| Compound | Space group | Case | Method | Remark | Result | lab value |
|---|---|---|---|---|---|---|
| Cd$_5$S$_2$Se$_2$Te | I$\bar{4}$m2, no. 119 | under uniaxial strain of -4.5% in the [001] direction, other dimensions fixed | GGA-PBEsol | - | lowest optical phonon at the zone centre (negative if imaginary) 23.28 cm⁻¹ | - |
| Ti$_2$TaMoSe$_8$ | Pmm2, no. 25 | (010) biaxial strain, ε = +2.4% | rev-vdW-DF2 | - | density of states within about 0.4 eV of the Fermi level 0.567 states/eV per atom; energy relative to the unstrained cell 12.91 meV/atom; mean in-plane stress, positive in tension 3.940 GPa | - |
| GdCuAl$_2$ | R$\bar{3}$m, no. 166 | - | PBE+U | - | energy of formation -0.44 eV/atom | - |
| rock-salt HfC | Fm-3m | - | GGA-PBEsol | - | Poisson's ratio (Hill average) 0.197; longitudinal speed of sound in a polycrystal 6.317 km/s; transverse speed of sound in a polycrystal 3.880 km/s; elastic Debye temperature 553.2 K | Poisson's ratio 0.18 (298 K), Debye temperature 553 K (from elastic constants, per gram-atom basis, average or preferred value) |
| MoSSe | P6$_3$mc, no. 186 | - | GW (G0W0 from LDA) | doubtful | calculated band gap 0.99 eV | MoSSe (P3m1): band gap 1.96 eV (film, 1 layer, 13 K, scanning tunnelling spectroscopy) |
| ScTaC$_2$ | Imma, no. 74 | - | GGA-PBEsol | - | volume 11.4 Å³/atom | - |
| Sr$_3$HfSn$_2$O$_9$ | P4/mmm, no. 123 | - | MACE-MPA-0 (machine-learned potential) | - | shear modulus (Hill average) 89.42 GPa; Young's modulus (Hill average) 222.9 GPa; elastic constant C11 291.6 GPa; elastic constant C12 72.28 GPa; elastic constant C13 74.58 GPa; elastic constant C33 292.6 GPa | - |
| Ru$_2$CoNi | P3m1, no. 156 | fixed Ru$_2$IrNi cell | GGA-PBE | - | resistivity times mean free path, ρλ (mean over directions) 6.515 10⁻¹⁶ Ω m²; resistivity times mean free path, ρλ (in the basal plane) 6.363 10⁻¹⁶ Ω m²; resistivity times mean free path, ρλ (along c) 6.842 10⁻¹⁶ Ω m² | - |
| MnSnF$_4$ | C2/c, no. 15 | - | r²SCAN | - | largest spin moment on one atom 4.600 μB | - |
| TaNbC$_2$ | P3m1, no. 156 | - | r²SCAN | - | density of states within about 0.4 eV of the Fermi level 0.384 states/eV per atom | - |
| Mn$_2$PdCdSb$_2$ | R3m, no. 160 | - | PET-OMat-S (machine-learned potential) | not the ground state | lowest optical phonon at the zone centre (negative if imaginary) 23.14 cm⁻¹ | - |
| zinc blende aluminum phosphide | - | - | GGA-PBE | - | mean electron mass 0.33 m_e | - |
| AuCoSn$_2$ | P3m1, no. 156 | (0001) biaxial strain, ε = +0.5% | GGA-PBEsol | - | energy relative to the unstrained cell 0.309 meV/atom; mean in-plane stress, positive in tension 0.680 GPa | - |
| SnWS$_4$ | Cm, no. 8 | - | PBE+D3(BJ) | - | energy of formation -0.44 eV/atom | - |
| ZnSiAs2 | I-42d | on the lattice of CdSiAs2 | PET-OMat-S (machine-learned potential) | - | lowest optical phonon at the zone centre (negative if imaginary) 74.02 cm⁻¹ | - |
| In5P4As | I-4m2 | -1.5% biaxial strain in the (001) plane | GGA-PBE | - | lattice constant a 4.185 Å; lattice constant c 30.45 Å; density 4.814 g/cm³; mean distance to the nearest neighbour 2.581 Å; shortest distance from In to its first shell of neighbours 2.574 Å; longest distance from In to its first shell of neighbours 2.639 Å | - |